DFT results

Compound	Space group	System	Method	Remark	Result	observed
YZr3N4	Pm-3m	-	DFT (r2SCAN)	-	mean atomic volume 13 Å^3/atom	-
hexagonal La2O3	P-3m1	-	DFT (r2SCAN)	-	formation energy -3.7 eV/atom	formation enthalpy = -1793.7 kJ/mol (A-type hexagonal)
AgAl4 (10-14)	R-3m	-	DFT (r2SCAN)	-	surface energy per unit area 1.0 J/m^2	-
ilmenite CdTiO3	R-3	-	DFT (PBEsol)	-	mean atomic volume 12 Å^3/atom	volume = 11.85 Å³/atom (diffraction)
trigonal Te	-	-	r²SCAN+rVV10	-	compression modulus 25 GPa	bulk modulus = 23.3 GPa (298 K)
MoB2S4	P3m1	-	r²SCAN+rVV10	-	formation energy -0.7 eV/atom	-
Ga2Ge2AsTe	R3m	-	r²SCAN+rVV10	-	compression modulus 44 GPa	-
Ra5PS3	Cm	-	r²SCAN+rVV10	-	mass density 5.72 g cm⁻³; energy above the convex hull of competing phases 62 meV atom⁻¹; cohesive energy 4.12 eV/atom; N(EF) 0.21 per eV per atom	-
CsPt5InTe2	P4/mmm	-	DFT (r2SCAN)	-	shear modulus 25 GPa; Young's modulus E 65 GPa	-
La3Mo2N6	I4/mmm	-	DFT (r2SCAN)	-	net spin moment 0.0 μB per atom	-
OsAs2Se	P21/c	elements: metals	DFT (PBEsol)	-	formation energy of the most stable exchange antisite pair 5.24 eV	-
Ta2NbW4Re2	I4/mmm	-	DFT (r2SCAN)	-	mass density 17.74 g cm⁻³; cohesive energy 7.95 eV/atom; N(EF) 0.224 per eV per atom	-
ordered Hf0.5Zr0.5OS	P21	-	DFT (r2SCAN)	-	shear modulus 61 GPa; Young's modulus E 161 GPa	-
CuAlSn2P4	Pmn21	-	r²SCAN+rVV10	-	net spin moment 0.0 μB per atom	-
FeHf29N40	C2/m	-	DFT (r2SCAN)	-	mean atomic volume 13 Å^3/atom	-
NaSc3Ga4Hf2N10	R3m	-	DFT (r2SCAN)	-	compression modulus 172 GPa	-
SrB5C2N2H3	Cmc21	point defect Be_B	derived from HSE06, and from the study of a defect (r²SCAN, against HSE06's band edges)	-	energy separation between the dopant's acceptor level and the closer band edge 1.05 eV	-
Ta2NiCuAl2	C2/m	-	DFT (r2SCAN)	-	mean atomic volume 14 Å^3/atom	-
Gd2Si2O7 (101)	P41212	-	DFT (r2SCAN)	perhaps lowered by a distortion	surface energy per unit area 1.2 J/m^2	-
TlCdClF2	P4mm	-	r²SCAN+rVV10	-	theoretical band gap 3.0 eV	-
Al4Mo2O9 (01-12)	P-3c1	-	r²SCAN+U	-	ionization potential (IP) 5.4 eV	-
Cs4Ca3I10 (100)	I4/mmm	-	r²SCAN+rVV10	-	surface energy per unit area 0.2 J/m^2	-
Cs2MgCl4	Pnma	-	r²SCAN+rVV10	-	mean atomic volume 33 Å^3/atom	volume = 34.72 Å³/atom (diffraction)
GaAl2N3	Cmc21	-	DFT (r2SCAN)	-	mass density 4.28 g cm⁻³; energy above the convex hull of competing phases 2 meV atom⁻¹; cohesive energy 5.37 eV/atom	-
Sr4H2O3	R-3m	-	hybrid DFT (HSE06)	-	theoretical smallest direct band-gap energy Eg,dir 4.24 eV	-
LiLa7Ni8O16(O2)8	P1	-	hybrid DFT (HSE06)	the magnetic order is undecided	maximum magnetic moment on an individual atom 0.86 μB; volume magnetization μ0M 0.00 T; energy gain of the FM state over the most stable alternative spin configuration -1 meV per magnetic atom	-
LaAl3C3	R3m	-	DFT (r2SCAN)	-	compression modulus 144 GPa	-
HgCrO4	I41/amd	-	r²SCAN+U	-	mean atomic volume 13 Å^3/atom	-
LaCoBe	P4/nmm	-	DFT (r2SCAN)	-	formation energy 0.1 eV/atom	-
NaRu11O44(BrO3)	P1	-	hybrid DFT (HSE06)	-	theoretical band gap with SOC 1.20 eV	-
FeRuIrGe	P21/m	-	DFT (r2SCAN)	-	formation energy -0.2 eV/atom	-
ScSi	Pnma	elements: metals	DFT (r2SCAN)	-	formation energy of the most stable exchange antisite pair 4.71 eV	-